ZrMoN2 (space group P-6m2, No. 187)
functional: DFT (PBE)
remark: doubtful: it includes the strain energy of another functional's geometry
ΔHf: -0.85 eV per atom

α-PbO2-type tin(IV) oxide (space group Pbcn, No. 60)
functional: DFT-LDA
εs: 12.4
expt.: SnO2 (cassiterite, P42/mnm): static permittivity 14 (natural mineral, dielectric-liquid separation method)

AgCuAl (space group I4mm, No. 107), under an applied pressure of 16 GPa
functional: LAK
density of electronic states g(E) within roughly 0.2 eV on either side of the Fermi level: 0.188 states/eV per atom
mean Fermi speed: 12.05 10⁵ m/s

KIn2CP (space group P4mm, No. 99)
functional: WC
remark: doubtful
density of electronic states g(E) within roughly 0.2 eV on either side of the Fermi level: 0.180 states/eV per atom

Ga4B2N3As3 (space group Cm, No. 8)
functional: r2SCAN meta-GGA
ΔHf: -0.01 eV per atom

CuCdSn2O6 (space group R3)
functional: MACE-MPA-0 (machine-learned potential)
remark: without LO-TO splitting
maximum zone-center phonon frequency (no LO-TO splitting): 552 1/cm

SnCdO2 (space group Pm, No. 6), constrained to the SnZnO2 lattice
functional: RPBE
density of electronic states g(E) within roughly 0.4 eV on either side of the Fermi level: 0.086 states/eV per atom

In5GaAlN7 (space group R3m, No. 160), -2.4% equibiaxial strain in (0001)
functional: DFT (PBE)
cell volume per atom: 14.1 A^3/atom

MgZn3S2Se2 (space group P3m1)
functional: r2SCAN meta-GGA
remark: without LO-TO splitting
maximum zone-center phonon frequency (no LO-TO splitting): 381 1/cm

LiFe6Ge4 (space group R-3m, No. 166)
functional: DFT (PBEsol)
remark: doubtful: the average over energy may be far from the value at the Fermi level itself, and can even change the other way
density of electronic states g(E) within roughly 0.4 eV on either side of the Fermi level: 0.756 states/eV per atom
near-EF spin polarization: -51.03 %

B3 silver monochloride
functional: DFT (PBE)
remark: without LO-TO splitting
maximum zone-center phonon frequency (no LO-TO splitting): 121 1/cm
expt.: AgCl (Fm-3m): highest zone-centre phonon 105 cm⁻¹ (290 K, far-infrared reflection)

FeCo7 (space group Cmm2, No. 35)
functional: LAK
remark: doubtful: it includes the strain energy of another functional's geometry
ΔHf: 0.03 eV per atom